crystal; symmetry; system; lab value; theory; remark; result
ZrTiSe2Te2; P2/m, monoclinic; ε_biax = -2.4% in the (001) plane; -; GGA-PBEsol; -; density of states within about 0.2 eV of the Fermi energy 0.311 states/eV per atom
wurtzite zinc telluride; P63mc, hexagonal; -; volume 27.59 Å³/atom (diffraction); GGA-PBEsol; -; V/N 28 Å³ per atom
barium manganese antimonide (BaMn2Sb2); I4/mmm, tetragonal; -; -; GGA-PBEsol; not the ground state; net spin moment 1.4 μB per atom
Ta2CuAl intermetallic; Pmmm, orthorhombic; -; -; r²SCAN; -; density of states within about 0.2 eV of the Fermi energy 0.469 states/eV per atom